DFT results

At the HSE06+D3(BJ) level, Ga2Al2BP5 [Cm, No. 8] shows a theoretical largest energy gap near the Fermi level of 1.566 eV and a theoretical highest occupied to lowest unoccupied eigenvalue gap of 1.566 eV.
At the DFT (PBE) level, the (11-20) InBP2 surface [R3m, No. 160] (5.4 Å film) shows a surface energy γ of 0.07 J m⁻².
According to PBE+D3(BJ), TiSnS4 [P2/m, No. 10] has a lattice constant a of 5.582 angstrom, a lattice parameter b of 3.522 angstrom, a unit-cell edge length c of 6.240 angstrom, a mass per unit volume of 3.992 g/cm^3, a ⟨dNN⟩ of 2.466 angstrom and a lattice parameter β (conventional cell) of 91.22 degrees.
According to PET-OMat-S (machine-learned potential), Mo2Co [I4/mcm, No. 140] (remark: without LO-TO splitting) has a top zone-centre optical mode of 341 cm^-1.
At the DFT (PBE) level, NbW2Mo3 [Amm2, No. 38] shows a lattice constant a of 3.185 angstrom, a lattice parameter b of 4.521 angstrom, a unit-cell edge length c of 13.50 angstrom, a mass per unit volume of 12.78 g/cm^3, a ⟨dNN⟩ of 2.737 angstrom and a shortest nearest-neighbor distance of 2.722 angstrom.
At the DFT (PBEsol) level, ScInGa2O6 [P-3m1] shows a hole effective mass (harmonic mean over directions) of 2.277 m_0, a GH of 80.80 GPa, a VRH Young's modulus of 212.8 GPa, a C11 of 293.6 GPa and a C12 of 154.7 GPa.
At the DFT (PBEsol) level, a Mg-for-Li substitution in LiCr3O8 [Pnnm, No. 58] (1 in 4) (remark: not the ground state) shows an energy of substitution of -1.21 eV.
At the RPBE+D3+SOC level, Sn2TeS2Se [Cm, No. 8] (remark: doubtful: it includes the strain energy of another functional's geometry) shows a ΔHf of -0.32 eV atom⁻¹.
According to MACE-MPA-0 (machine-learned potential), CuCrS2 [R3m, No. 160] has a volume per atom of 16.7 Å³/atom. In the lab, it shows a volume of 16.35 Å³/atom (300 K, diffraction).
At the DFT (PBEsol) level, As substituting for S in Hf2SSe3 [P3m1] (1 in 4) (remark: doubtful) shows a net spin magnetic moment per cell of 0.000 Bohr magnetons and a highest spin moment of any atom of 0.000 Bohr magnetons.
According to PBE+D3(BJ), a neutral S-on-Pt antisite (next to 2 S and 4 Se) in Pt2SSe3 [Cm] (36-atom cell) has an electronic DOS in a window of about ±0.4 eV centered on the Fermi energy of 0.237 states/eV per atom.
At the WC level, the (001) monoclinic AlNbO4 surface (18.7 Å film) shows an electron affinity χ of 4.02 eV.